DFT results

Q: What does r²SCAN+SOC give for CuInTe2 (I-42d)?
A: The mean atomic volume is 30.3 Å³/atom.
In the lab, it shows a volume of 29.33 Å³/atom (diffraction).

Q: What does PET-OMAD-S (machine-learned potential) give for Ni3PdIn4 (Im-3m, No. 229)?
A: The shear sound speed (polycrystalline) is 1.933 km/s and the Debye temperature from elastic constants is 259.7 K.

Q: What does HSE06 give for WHf2O6 (C2, No. 5)?
A: The ΔH_f is -2.64 eV/atom.

Task: estimate the r2SCAN result for Ge2Si2C (R3m, No. 160).
Answer: DOS near E_F (about ±0.2 eV) 0.101 states/eV per atom

Q: What does PBEsol give for Cs2Al2N2S (C2/m, No. 12) (remark: doubtful)?
A: The harmonic mean of the directional hole effective masses is 0.932 m₀.

Task: estimate the GLLB-SC result for TiPdGe (F-43m) (+1.5% biaxial strain in the (110) plane, other dimensions held).
Answer: calculated E_gap 0.69 eV

Task: estimate the r2SCAN result for CsAuZnSe2 (Cmme, No. 67).
Answer: total (electronic + ionic) dielectric constant 9.6

Q: What does MS0 give for Co8B3C (P422, No. 89)?
A: The DOS near E_F (about ±0.4 eV) is 0.481 states/eV per atom, the spin polarisation near the Fermi level is -44.20 % and the largest on-site spin moment is 1.361 μB.